Calculated properties

Crystal & Space group & Case & Functional & Remark & Result & experiment \\
\hline
Al5Sb3Se3 & Pmm2 & - & r²SCAN & - & hole conductivity effective mass (directional harmonic mean) 0.285 m₀ & - \\
Ti$_{2}$CuAl$_{2}$ & R3m, #160 & under uniaxial strain of +2% in the [0001] direction & r²SCAN & - & length of lattice vector a 2.863 Å; c-axis lattice parameter 33.61 Å; mass density 4.453 g cm⁻³; mean distance to the closest neighbouring atom 2.728 Å; shortest Al nearest-neighbour distance 2.603 Å; longest Al bond length in the first coordination shell 2.882 Å & - \\
Rb3KCu2Sb2 & Pm & -1.2% uniaxial strain along [100] & GGA-PBEsol & doubtful: the cells may differ in a second way, such as a distortion that only some of them made, so their differences needn't come from the stated change & electron effective mass m* 0.41 m₀ & - \\
Co$_{2}$PdPt$_{4}$ & I4mm, #107 & - & rMS-RPBEl & - & net spin moment 0.74 μ_B/atom & - \\
diniobium carbide & P-3m1, #164 & under +2.4% shear between [1-100] and [11-20] & PET-OMat-S (machine-learned potential) & - & total energy per atom referenced to zero strain 3.428 meV/atom; shear stress τ 3.151 GPa & - \\
Ti$_{3}$SnO$_{8}$ & P2, #3 & under uniaxial strain of +0.75% in the [100] direction & r²SCAN & - & average volume per atom 10.7 Å³ per atom & - \\
Ag$_{2}$AuIn & P4/mmm, #123 & using the Ni$_{2}$AuIn cell parameters & rSCAN & - & electronic density of states near the Fermi level (within about 0.2 eV) 0.232 states/eV per atom; average electron speed at the Fermi level 13.70 10⁵ m/s & - \\
tungsten diarsenide & I4/mcm, #140 & - & rev-vdW-DF2 & without LO-TO splitting & highest optical phonon frequency at Γ 246 cm^-1 & - \\
Cd$_{5}$ZnS$_{2}$Te$_{4}$ & P3m1, #156 & - & GGA-PBEsol & - & C$_{44}$ 12.95 GPa; ν$_{VRH}$ 0.350; longitudinal sound velocity v$_{l}$ (polycrystalline) 3.503 km/s; transverse elastic wave velocity in the polycrystal 1.683 km/s; Debye characteristic temperature from elastic data 181.6 K & - \\
Ni$_{5}$Pd & P4/mmm, #123 & FM state & r²SCAN+rVV10 & - & electronic density of states near the Fermi level (within about 0.2 eV) 1.265 states/eV per atom; near-E$_{F}$ spin polarization -76.26 %; largest local spin magnetic moment μ$_{spin}$ 0.810 μB & - \\
Ta$_{2}$MoO$_{6}$ & P-31m, #162 & - & revTPSS & - & net spin moment 0.30 μ_B/atom & - \\
Cd$_{3}$HgZnS$_{5}$ & R3m, #160 & - & mBEEF & doubtful: it includes the strain energy of another functional's geometry & E$_{f}$ -0.64 eV per atom & - \\
C4F6 & R-3m & at 1.5 GPa & DFT-LDA & doubtful & electron effective mass m* 3.49 m₀ & - \\
HgGaCl4 & P-1 & at 4 GPa & rev-vdW-DF2 & - & theoretical lowest direct bandgap 2.664 eV & - \\
NaAc$_{2}$OsSe$_{6}$ & Fm-3m, #225 & - & GGA-PBEsol & - & minimum optical phonon frequency ω$_{min}$ at the Γ point (imaginary modes negative) -87.09 cm^-1 & - \\
rutile niobium dioxide & - & - & DFT-LDA & - & average volume per atom 11.7 Å³ per atom & NbO2 (I41/a): volume = 11.71 Å³/atom (diffraction) \\